| crystal | space group | case | method | remark | result | measured |
|---|---|---|---|---|---|---|
| CaZnSbH | R-3m | - | HSE | - | calculated widest gap near the Fermi level 1.131 eV; calculated gap between filled and empty levels 1.131 eV | - |
| tellurobismuthite (Bi₂Te₃) | - | Se dopant on a Bi site, x_Se = 12.5% | TM | - | calculated widest gap near the Fermi level 0.309 eV; calculated gap between filled and empty levels 0.000 eV | undoped Bi2Te3 (R-3m): band gap = 0.21 eV |
| Ca3SnF2 | Cmcm | - | HSE | - | calculated widest gap near the Fermi level 1.461 eV; calculated gap between filled and empty levels 1.461 eV | - |
| portlandite (CaH₂O₂) | - | neutral O vacancy, calculated in a cell of 45 atoms | r2SCAN+D3(BJ) | - | calculated widest gap near the Fermi level 4.873 eV; calculated gap between filled and empty levels 4.873 eV | - |
| cubic V₂ZrO₇ | Pa3̄, #205 | H dopant on an O site (next to 1 V), substitution level 1/28 | vdW-DF-cx | doubtful | calculated widest gap near the Fermi level 2.428 eV | undoped V2ZrO7 (Pa-3): optical gap = 2.05 eV (ceramic, 298 K, UV-vis absorption) |
| TiPbO₃ | P2₁/m, #11 | - | r²SCAN | - | calculated widest gap near the Fermi level 3.389 eV; calculated gap between filled and empty levels 3.389 eV | - |
| CaGeO₃ perovskite | Pnma, #62 | Zn dopant on a Ca site, substitution level 1/8 | PBEsol+D3(BJ) | - | calculated widest gap near the Fermi level 2.280 eV; calculated gap between filled and empty levels 2.280 eV | - |
| Ag2CrGaO4 | C2/m | - | DFT-LDA | - | calculated widest gap near the Fermi level 0.429 eV; calculated gap between filled and empty levels 0.429 eV | - |
| Al₈P₇As | Amm2, #38 | - | HSE | - | calculated widest gap near the Fermi level 2.135 eV; calculated gap between filled and empty levels 2.135 eV | - |
| TeBr4 | C2/c | neutral Br vacancy (2-fold site), 30-atom cell | PBEsol+D3 | - | calculated widest gap near the Fermi level 0.916 eV; calculated gap between filled and empty levels 0.361 eV | - |
| Cd5Zn2Se7 | Cm | P substituting for Se (site 1 of 7), 1 in 21 | r²SCAN | - | calculated widest gap near the Fermi level 0.915 eV; calculated gap between filled and empty levels 0.000 eV | - |
| BiCu₂LaO₂Se₂ | P4mm, #99 | - | B3LYP | - | calculated widest gap near the Fermi level 1.167 eV; calculated gap between filled and empty levels 1.167 eV | - |